DFT results

Q: What does r2SCAN give for LuGa3 (space group P63/mmc, No. 194)?
A: The volume is 18.2 Å³ per atom.
When LuGa3 (Pm-3m) is measured, the volume is 18.11 Å³/atom (diffraction).

Q: What does PBE give for Rb2WCl6 (space group Fm-3m, No. 225)?
A: The volume is 30.1 Å³ per atom.
In experiments on it, the volume is 27.42 Å³/atom (293 K, diffraction).

Q: What does r2SCAN+rVV10 give for Cu5Se2S10 (space group P2/m, No. 10)?
A: The volume is 17.3 Å³ per atom.

Task: estimate the r2SCAN result for K2LiNi3O8 (space group R-3m).
Answer: volume 12.1 Å³ per atom